DFT results

According to HSE06@PBE, In4GeO8 in C2/m has a calculated smallest direct gap of 2.838 eV.
According to HSE06@PBE, otavite (CdCO3) in R-3c has a calculated smallest direct gap of 5.493 eV.
At the HSE06@PBE level, B4SbP3 in P-43m (+1% biaxial strain in the (110) plane) shows a calculated smallest direct gap of 1.493 eV.
According to GW (G0W0@LDA), HgPbSSe in P3m1 has a calculated smallest direct gap of 0.619 eV.
In the lab, unstrained RuSi (P213) shows a band gap of 0.26 eV (electrical transport). At the DFT (LDA) level, FeSi-type ruthenium monosilicide (+1.5% biaxial strain in the (001) plane) (remark: doubtful: the gap is so narrow that the bands may be crossed or inverted) shows a calculated smallest direct gap of 0.292 eV.
Experiment gives BiSeBr (Pnma) a smallest direct gap of 1.54 eV (film, room-temperature photoluminescence peak). At the HSE06@PBE level, BiSeBr in Pnma (on the lattice of BiSeI) shows a calculated smallest direct gap of 2.171 eV.
According to DFT-HSE06, Mo2SSe3 in Pmn21 (-2.4% biaxial strain in the (001) plane, other dimensions held) has a calculated smallest direct gap of 1.588 eV.
At the DFT-PBE level, Hf2SiN4 in I-42d (on the lattice of Ge2SiN4) shows a calculated smallest direct gap of 1.359 eV.